Mn3Co (space group P63/mmc), iron substitutional on manganese (Fe_Mn), 1 in 18 by DFT-r2SCAN => energy of substitution 0.1 eV
TlGeSbBr6 (space group P312) by r²SCAN+SOC (remark: doubtful) => electron effective mass m* 0.60 mₑ
Ta5Si3N (space group P63/mcm), neutral silicon vacancy (V_Si), 36-atom cell, from the pure elements by r²SCAN+SOC (remark: doubtful: it includes the strain energy of another functional's geometry) => ΔEf 2.7 eV
Rb4AuBr2Cl (space group P2/m) by DFT-r2SCAN (remark: doubtful) => electron effective mass m* 0.91 mₑ
infinite-layer SrCuO2 (space group P4/mmm), As substituting for Cu, 1 in 8 by DFT (LDA) => average DOS within approximately ±0.4 eV of the Fermi level 0.208 states/eV per atom
Mn3Ge (space group P63/mmc), (0001) surface, 6.2 Å film by DFT-r2SCAN => average DOS within approximately ±0.2 eV of the Fermi level 0.849 states/eV per atom, spin polarisation near the Fermi level 10.01 %, highest spin moment of any atom 3.113 μ_B
VRh2Pt (space group Ama2), neutral Rh vacancy (next to 4 Pt, 4 Rh and 4 V), 32-atom cell, from the pure elements by DFT-r2SCAN => ΔEf 2.0 eV
SrYAuSe3 (space group Cmcm) by DD-r²SCANH+SOC => calculated largest gap near EF 2.242 eV, calculated gap between the highest occupied and lowest unoccupied levels 2.242 eV
Sr2Ru3O8 (110) (space group C2/m), 10.8 Å film by HISS (remark: doubtful: this k-mesh is coarse for a metal) => conduction band minimum below the vacuum level 2.6 eV
Ta2Pd (space group P4/nmm) by DFT-HSE06 => average DOS within approximately ±0.4 eV of the Fermi level 0.633 states/eV per atom
fluorite-type PtAl2 (space group Fm-3m), Au substituting for Al, 1 in 16 by DFT-r2SCAN => average DOS within approximately ±0.4 eV of the Fermi level 0.374 states/eV per atom
Zn2ZrF8 (001) (space group C2/m), 12.8 Å film by DFT-r2SCAN => conduction band minimum below the vacuum level 3.2 eV
YScPd4Sn2 (11-20) (space group R-3m), 9.3 Å film by DFT-PBEsol => workfunction 3.8 eV
La2Pt3AgGe4 (space group C222) by r²SCAN+SOC => average DOS within approximately ±0.4 eV of the Fermi level 0.431 states/eV per atom
Mg6La2Ge3 (10-10) (space group P-62m), 21.3 Å film by r²SCAN+SOC (remark: doubtful: it includes the strain energy of another functional's geometry) => γ_surf 1.0 J/m^2
Ni2Zn2Ge, film, in (10-10) orientation,, about 14 Å thick (on the ordered crystal's own axes), with Pd for the outermost Ni by DFT-r2SCAN => workfunction 4.4 eV
PdSe2, (11-20) film, about 8 Å thick by DFT-PBEsol => unit cell dimension a 4.721 angstrom, length of lattice vector b 6.494 angstrom, average nearest-neighbor distance 2.479 angstrom, out-of-plane distance between the outermost atoms 6.039 angstrom
Sc6Cu2O (space group P21/c), Co substituting for Cu, 1 in 8 by DFT-r2SCAN => unit cell dimension a 6.021 angstrom, length of lattice vector b 6.213 angstrom, c lattice constant 10.54 angstrom, average distance from the dopant site to its 6 nearest neighbors 2.600 angstrom, change in cell volume per atom -0.414 %
Sr4O3F2 (010) (space group C2/m), 7.2 Å film by DFT-r2SCAN => E_vac − E_VBM 3.6 eV
ordered Mg0.2Cd0.8S0.6Se0.4 (space group P1), neutral antisite magnesium on the cadmium sublattice (Mg_Cd) (next to 3 S and 1 Se), 30-atom cell by DFT-PBEsol => average outward breathing displacement of the defect's nearest neighbours -0.056 angstrom, largest displacement of a host atom 0.056 angstrom
YAuIn (space group P-62m) by DFT-PBEsol => atomic volume 22 Å³ per atom [experiment: volume 22.24 Å³/atom (diffraction)]
LiTiSi2O6 (001) (space group C2/c), 9.9 Å film by DFT-r2SCAN => average nearest-neighbor distance 1.684 angstrom, film thickness measured between the outermost atomic centers 8.908 angstrom, shortest interatomic distance 1.552 angstrom
YIrGe (110) (space group Pnma), 5.4 Å film by DFT-r2SCAN => average nearest-neighbor distance 2.564 angstrom, film thickness measured between the outermost atomic centers 4.430 angstrom, shortest interatomic distance 2.345 angstrom
Sn2Ge5C (space group Pm), neutral Sn vacancy (next to 2 C), 32-atom cell, from the pure elements by DFT-HSE06 (remark: doubtful: it includes the strain energy of another functional's geometry) => ΔEf 2.0 eV
ZrRuSb (space group F-43m) by DFT-HSE06 => average DOS within approximately ±0.2 eV of the Fermi level 1.090 states/eV per atom, mean Fermi speed 3.441 10⁵ m/s
CuBSe2 (010) (space group Pna21), 11.0 Å film by DFT-PBEsol => conduction band minimum below the vacuum level 3.6 eV
RuIrO4 (space group Cmmm), neutral antisite ruthenium on the iridium sublattice (Ru_Ir), 24-atom cell by DFT-PBEsol => average DOS within approximately ±0.4 eV of the Fermi level 0.521 states/eV per atom
chalcopyrite ZnGeP2 (space group I-42d), palladium substitutional on germanium (Pd_Ge), 1 in 8 by DFT-r2SCAN => unit cell dimension a 5.461 angstrom, c lattice constant 10.62 angstrom, average distance from the dopant site to its 4 nearest neighbors 2.314 angstrom, change in cell volume per atom -0.380 %
Ga7P3As4 (space group Imm2), neutral arsenic vacancy (V_As) (site 2 of 4), 28-atom cell, from the pure elements by MS-PBEl (remark: doubtful: it includes the strain energy of another functional's geometry) => ΔEf 3.0 eV
TiCu2Ni3 (space group Imm2) by SevenNet-l3i5 (machine-learned potential) => formation energy -0.2 eV/atom
Zr2Ni2Ag (space group P4/mbm), cobalt substitutional on nickel (Co_Ni), 1 in 12 by DFT-HSE06 => average DOS within approximately ±0.4 eV of the Fermi level 0.560 states/eV per atom
PdGeS2Se (space group C2/m), oxygen substitutional on sulfur (O_S) (2-fold site), 1 in 12 by r²SCAN+rVV10 => calculated largest gap near EF 1.263 eV, calculated gap between the highest occupied and lowest unoccupied levels 1.263 eV